First-principles data

Formula	Space group	System	expt.	Theory	Cell volume per atom [Å³/atom]
Fe	I4/mmm	-3% biaxial strain in the (100) plane	unstrained Fe (Im-3m): volume = 11.73 Å³/atom (diffraction)	PBE	10.2